Simulation summary

Q: What does HLE16 give for monoclinic Ba2BiTaO6 (-3% isotropic strain within the (010) plane) (remark: doubtful)?
A: The electron effective mass is 0.79 electron masses.

Task: estimate the DFT-PBEsol result for cubic NpGa2 in #227.
Answer: density 11.47 g/cm³, mean distance to the nearest neighbour 2.835 Å, lattice constant a 7.582 Å and mean distance from the Ga site to its 6 nearest neighbours 2.681 Å

Q: What does hybrid DFT (HSE06) give for tetragonal Mg2GdPd in #139?
A: The volume is 21 Å³ per atom.

Q: What does DFT (r2SCAN) give for orthorhombic ordered Ge0.5Sn0.25Si0.25O2 in #47?
A: The electron effective mass is 0.28 electron masses.

Q: What does HSE06+D3(BJ) give for rhombohedral Cu2TeBr6 in #148?
A: The formation energy is -0.5 eV per atom.

Task: estimate the GFN1-xTB (tight binding) result for TiS2 in Pa-3.
Answer: density of states within about 0.4 eV of the Fermi level 1.791 states/eV per atom, shear modulus (Hill average) 64.62 GPa, Young's modulus (Hill average) 158.2 GPa, energy relative to the C2/m structure -81.82 meV/atom, Poisson's ratio (Hill average) 0.224 and longitudinal speed of sound in a polycrystal 6.962 km/s

Task: estimate the DFT-PBEsol result for tetragonal LaAu2SbAs in #129.
Answer: volume 23 Å³ per atom

Task: estimate the vdW-DF2 result for IrGe in Pnma (+3.6% shear strain between [100] and [001]).
Answer: density of states within about 0.2 eV of the Fermi level 0.493 states/eV per atom, energy relative to the unstrained cell 3.855 meV/atom and shear stress 1.958 GPa

Q: What does MACE-MPA-0 (machine-learned potential) give for tetragonal CoPd4Ni2Ag in #99?
A: The lowest optical phonon at the zone centre (negative if imaginary) is 57.15 cm⁻¹.

Task: estimate the r²SCAN+rVV10 result for trigonal HfZrVSe6 in #149.
Answer: density 6.151 g/cm³, mean distance to the nearest neighbour 2.586 Å, lattice constant a 6.361 Å, lattice constant c 6.122 Å and mean distance from the V site to its 6 nearest neighbours 2.565 Å

Q: What does hybrid DFT (HSE06) give for tetragonal ordered FrNa0.5Li0.5Se in #115?
A: The theoretical smallest direct gap is 2.763 eV and the hole mass (harmonic mean over directions) is 0.998 m_e.

Q: What does DFT-PBEsol give for monoclinic ordered Ag2CdSn0.5Ge0.5S4 in #6?
A: The electron effective mass is 0.09 electron masses.

Task: estimate the DFT-PBEsol result for Au8AgSn2 in C2/m (-0.5% uniaxial strain along [100]).
Answer: longest distance from Ag to its first shell of neighbours 2.933 Å and mean transverse strain 0.193 %

Q: What does AM05 give for monoclinic Mn2Pd3Ni in #12 (-2.4% [010] uniaxial strain, lateral dimensions fixed)?
A: The density of states within about 0.2 eV of the Fermi level is 0.699 states/eV per atom, the spin polarisation near the Fermi level is -22.64 % and the largest spin moment on one atom is 3.886 μB.

Task: estimate the DFT (r2SCAN) result for Cr3Si-type Nb3Si (-0.75% isotropic strain within the (001) plane).
Answer: volume 16 Å³ per atom
Measurements on unstrained Nb3Si (Pm-3m) find a volume of 18.79 Å³/atom (diffraction).

Q: What does rVV10 give for tetragonal NbRh2Fe in #123 (remark: doubtful: the cell is unstable against strain in DFT)?
A: The elastic constant C11 is 200.9 GPa, the elastic constant C12 is 263.7 GPa, the elastic constant C13 is 129.1 GPa, the elastic constant C33 is 368.9 GPa and the elastic constant C44 is 74.95 GPa.

Q: What does BEEF-vdW give for trigonal ordered In0.25Ga0.75As0.75Sb0.25 in #156?
A: The shear modulus (Hill average) is 28.63 GPa, the Young's modulus (Hill average) is 71.80 GPa, the elastic constant C11 is 88.18 GPa, the elastic constant C12 is 33.89 GPa, the elastic constant C13 is 20.90 GPa and the elastic constant C33 is 110.5 GPa.

Task: estimate the AM05 result for orthorhombic TiMnFePt in #47 (+1.2% strain applied along the [001] axis).
Answer: magnetic moment 1.1 μB per atom

Q: What does DFT-PBEsol give for orthorhombic ordered Sn0.25Ge0.75S0.25Te0.25Se0.5 in #38 (remark: doubtful: the cells may differ in a second way, such as a distortion that only some of them made, so their differences needn't come from the stated change)?
A: The energy relative to the Pm order with 62% unlike pairs is 11.46 meV/atom.

Task: estimate the DFT-PBEsol result for tetragonal Mo5Ge3 in #140 (shear strain of +1.5% between the [100] and [001] directions).
Answer: density of states within about 0.4 eV of the Fermi level 0.674 states/eV per atom, energy relative to the unstrained cell 0.963 meV/atom and shear stress 1.406 GPa

Q: What does rev-vdW-DF2 give for monoclinic V3SSe5 in #8 (cell parameters taken from Mo3SSe5)?
A: The density of states within about 0.2 eV of the Fermi level is 0.453 states/eV per atom, the spin polarisation near the Fermi level is -23.63 % and the largest spin moment on one atom is 0.850 μB.

Task: estimate the AM05 result for Zr2Ti2IrCu in P4/mmm.
Answer: density of states within about 0.2 eV of the Fermi level 0.602 states/eV per atom

Q: What does HSE12s give for C54 TiSi2 in #70?
A: The density of states within about 0.2 eV of the Fermi level is 0.278 states/eV per atom.

Task: estimate the hybrid DFT (HSE06) result for monoclinic PbSnMgTe3 in #15 (C2 ordered phase, 71% dissimilar pairs) (remark: doubtful: a label or description may not fit the structure that was computed).
Answer: theoretical band gap 0.7 eV

Q: What does DFT (r2SCAN) give for orthorhombic perovskite BiInO3 in #33 (+1.5% isotropic strain within the (100) plane)?
A: The longest distance from O to its first shell of neighbours is 2.494 Å and the strain normal to the (100) plane is -1.421 %.

Task: estimate the PET-OMat-S (machine-learned potential) result for rhombohedral B5P2BiSb2 in #160.
Answer: elastic constant C44 75.76 GPa, Poisson's ratio (Hill average) 0.195, longitudinal speed of sound in a polycrystal 6.161 km/s, transverse speed of sound in a polycrystal 3.794 km/s and elastic Debye temperature 492.8 K

Task: estimate the HSE12s result for cubic TaCoNiGa in #216 (cell parameters taken from TaCoNiAl).
Answer: magnetic moment 0.5 μB per atom

Task: estimate the DFT-PBEsol result for monoclinic Ti3TaNb2GeSi2 in #8.
Answer: volume 16 Å³ per atom

Task: estimate the PET-MAD-S 1.6+D3(BJ) (machine-learned potential) result for rhombohedral ordered Mg0.25Cd0.25Hg0.5Te in #160 (remark: without LO-TO splitting).
Answer: highest zone-center phonon 272 cm⁻¹

Q: What does DFT (r2SCAN) give for cubic CaB6 in #221 (cell parameters taken from BaB6)?
A: The shear modulus (Hill average) is 79.72 GPa, the Young's modulus (Hill average) is 192.4 GPa, the elastic constant C11 is 351.9 GPa, the elastic constant C12 is -12.05 GPa and the elastic constant C44 is 42.43 GPa.
In experiments on unstrained CaB6 (Pm-3m), the Young's modulus is 451.11 GPa (293 K).

Task: estimate the PET-MAD-S 1.6 (machine-learned potential) result for trigonal Hg3Zn3Se4Te2 in #156 (+3% isotropic strain within the (0001) plane).
Answer: volume 29 Å³ per atom

Task: estimate the r²SCAN+rVV10 result for trigonal V6CO2 in #162.
Answer: theoretical band gap 0.0 eV